First-principles data

- RbSnCl3 (P21/m), (100) surface, 10.9 Å film: HSE06 computed band gap 4.25 eV
- BaPtZn (11-20) (P63/mmc), 4.4 Å film: optPBE-vdW (remark: doubtful) density of states within about 0.2 eV of the Fermi level 0.601 states/eV per atom
- Sn4Ge4Se5Te3 (Pm), ultrathin sheet, 1 layer: r²SCAN+rVV10 (remark: doubtful: the cells may differ in a second way, such as a distortion that only some of them made, so their differences needn't come from the stated change) computed band gap 0.63 eV
- TaSi6C7 (R3m), nitrogen-on-carbon substitution (site 2 of 7), 4.76% N: GFN1-xTB (tight binding) (remark: doubtful: the average over energy may be far from the value at the Fermi level itself, and can even change the other way) density of states within about 0.4 eV of the Fermi level 0.188 states/eV per atom
- Sr2Ba3CaN2Sb2 (Fmmm): PET-OMat-S (machine-learned potential) bulk modulus 41 GPa
- Ti2Mo6CN3 (C2): MS-PBEl density of states within about 0.4 eV of the Fermi level 0.455 states/eV per atom
- Mg2GeO4 (Pnma): SevenNet-0 (machine-learned potential) volume 11.3 Å³ per atom [observed: Mg2GeO4 (Fd-3m): volume 10.01 Å³/atom (diffraction)]
- Y6N5F (C2/m): optPBE-vdW density of states within about 0.4 eV of the Fermi level 0.212 states/eV per atom